Calculated properties

## phenacite-type Ge₃N₄
GGA-PBE results
volume: 13 Å³ per atom

## Se₂SiO₆ (space group P2₁/c)
DFT-LDA results
lowest optical phonon at the zone centre (negative if imaginary): 85.19 cm⁻¹

## In₃P₂As (space group I4̄m2)
GGA-PBE results
lattice constant a: 4.260 Å
lattice constant c: 18.04 Å

## half-Heusler ScNiSb
GGA-PBEsol results
calculated widest gap near the Fermi level: 0.258 eV
calculated gap between filled and empty levels: 0.258 eV
experimental value: band gap = 0.38 eV (Arrhenius fit of resistivity)

## Fe₃Ni₂ (110) (space group C2/m), t_film = 7.5 Å
GGA-PBEsol results
work function: 4.5 eV

## RuNiSi (space group P6̄2m)
GGA-PBEsol results
energy of formation: -0.4 eV per atom

## orthorhombic PtSi (001), t_film = 8.9 Å
DFT-LDA results
density of states within about 0.2 eV of the Fermi level: 0.433 states/eV per atom

## Ti2AlN (space group P63/mmc), (11-20) surface, 4.5 Å film
r²SCAN results
surface energy: 2.3 J/m²

## BeTiB (space group P6̄m2), neutral titanium vacancy defect (v_Ti), 24-atom supercell
GGA-PBE results
mean outward shift of the defect site's first shell of neighbours: -0.022 Å
largest shift of a host atom: 0.174 Å

## Ga3P2As (space group Cm)
GGA-PBEsol results
shortest distance between two atoms: 2.341 Å

## CdHgSeTe (space group P3m1)
GGA-PBE results
lowest optical phonon at the zone centre (negative if imaginary): 24.61 cm⁻¹

## 4H-SiC (space group P63mc), Sb substituting for Si (site 1 of 2), 1 in 16
GGA-PBE results
substitution energy: 4.7 eV

## marcasite FeTe2 (space group Pnnm), (001) surface, 5.8 Å film
GGA-PBE results
remark: doubtful
work function: 4.7 eV

## ZrCoH3 (space group Cmcm), (010) surface, 10.3 Å film
GGA-PBEsol results
distance between the film's outermost nuclei: 9.212 Å
shortest distance between two atoms: 1.552 Å

## rutile SnO2 (space group P42/mnm), (001) surface, 8.0 Å film
revPBE+D3(BJ) results
surface energy: 2.2 J/m²

## WMo₃S₃Te₅ (space group P1), fluorine-on-sulfur substitution (F_S) (site 3 of 3), sublattice concentration 1/6
GGA-PBE results
net spin moment of the cell: 0.998 μB
largest spin moment on one atom: 0.892 μB